First-principles data

At the r2SCAN meta-GGA level, Sc2GeS [I4_1/amd] shows a heat of formation of -1.54 eV/atom.
At the r2SCAN meta-GGA level, Al2CO [R-3m] shows a heat of formation of -1.42 eV/atom.
At the r2SCAN+rVV10 level, Ba4AsSBr2 [P2/m] shows a heat of formation of -2.05 eV/atom.
At the r2SCAN meta-GGA level, V3Mo3Si2 [R32] shows a heat of formation of -0.52 eV/atom.
According to r2SCAN+rVV10, La2BiTe [R-3m] has a heat of formation of -1.59 eV/atom.
According to r2SCAN meta-GGA, Mn2VO5 [C2/c] has a heat of formation of -2.28 eV/atom.
At the r2SCAN meta-GGA level, ThAl2 [Fd-3m] shows a heat of formation of -0.44 eV/atom. Measurements on ThAl2 (P6/mmm) find a formation enthalpy of -140 kJ/mol (298 K, direct synthesis calorimetry).
At the DFT (PBEsol) level, Y3Ru [Pnma] shows a heat of formation of -0.28 eV/atom.
At the r2SCAN+rVV10 level, AgBiTe2 [I-42d] shows a heat of formation of -0.01 eV/atom.
At the r2SCAN meta-GGA level, ordered Sn0.25Si0.75O2 [Immm] shows a heat of formation of -2.49 eV/atom.
At the r2SCAN meta-GGA level, SrCo2As2 [I4/mmm] shows a heat of formation of -0.61 eV/atom.
According to r2SCAN meta-GGA, SmV2O6(IO3) [Pbcm] has a heat of formation of -2.25 eV/atom.
At the r2SCAN meta-GGA level, Sr2NiIrO6 [I4/m] shows a heat of formation of -1.94 eV/atom.
According to r2SCAN meta-GGA, Ba3ZnON2 [P4/mmm] has a heat of formation of -1.17 eV/atom.
At the rev-vdW-DF2 level, Te2Se [P6_3mc] shows a heat of formation of 0.02 eV/atom.
According to r2SCAN meta-GGA, Mg2MnF6 [P-31m] has a heat of formation of -3.50 eV/atom.
At the r2SCAN meta-GGA level, cubic Y2O3 [Ia-3] shows a heat of formation of -3.87 eV/atom. In the lab, Y2O3 (Ia-3) shows a formation enthalpy of -1900 kJ/mol (298 K).
According to r2SCAN meta-GGA, Sr2Pb3O8 [P6_3mc] has a heat of formation of -1.64 eV/atom.
At the r2SCAN meta-GGA level, Ti4Rh3 [R-3] shows a heat of formation of -0.71 eV/atom.
According to r2SCAN meta-GGA, Zr2Te3 [C2/m] has a heat of formation of -1.03 eV/atom.
At the HSE06 hybrid DFT level, ZnGa2GeN4 [I-42m] shows a heat of formation of -0.40 eV/atom.
According to r2SCAN+rVV10, BaTh3As4 [R-3m] has a heat of formation of -1.59 eV/atom.
According to HSE06 hybrid DFT, CaMoN3 [C2/m] has a heat of formation of -0.56 eV/atom.
According to DFT (PBEsol), orthorhombic VIr has a heat of formation of -0.53 eV/atom.